Within PET-OMat-S (machine-learned potential), the Zn-Pd compound ZnPd3 (I4/mmm, tetragonal) is found to have a volume per atom of 15.0 Å³ per atom.

Within r2SCAN+rVV10, the Ni-Cu-Zn compound Ni2CuZn5 (I4/mmm, tetragonal) is found to have a volume per atom of 12.1 Å³ per atom.

Within PET-OMAD-S (machine-learned potential), wurtzite HgSe is found to have a volume per atom of 28.8 Å³ per atom. Measurements on HgSe (F-43m) find a volume of 27.98 Å³/atom (diffraction).

Within r²SCAN, SrAs2S4 (P1) is found to have a volume per atom of 26.4 Å³ per atom.

Within r²SCAN, the rubidium scandium oxide RbScO2 (P63/mmc, hexagonal) (pressurized to 6 GPa) is found to have a volume per atom of 13.9 Å³ per atom. When RbScO2 (P63/mmc) at ambient pressure is measured, the volume is 14.63 Å³/atom (diffraction).

Within HSE12, RbPCl6 (C2/m) is found to have a volume per atom of 30.4 Å³ per atom.

Cd3HgO4 (Pm-3m) was studied in LDA, where its volume per atom equals 12.9 Å³ per atom.

ordered Mg0.5Zn0.5BeSe2 (I-4, tetragonal) was studied in r2SCAN+D3(BJ)-ATM, where its volume per atom equals 20.3 Å³ per atom.

GeS (P3m1, trigonal) (+1% (0001) biaxial strain) was studied in rev-vdW-DF2, where its volume per atom equals 23.6 Å³ per atom. In experiments on unstrained GeS (Pnma), the volume is 20.48 Å³/atom (diffraction).

the Mo-Ru-Co compound MoRu3Co2 (P-6m2, hexagonal) was studied in GGA-PBEsol, where its volume per atom equals 12.8 Å³ per atom.

Within vdW-DF-cx, the strontium cadmium phosphide SrCd2P2 (P-3m1, trigonal) is found to have a volume per atom of 23.5 Å³ per atom.

the Ti-Ru-Cu-Sn compound TiRuCuSn (I-4m2, tetragonal) was studied in PET-OMAD-S (machine-learned potential), where its volume per atom equals 15.0 Å³ per atom.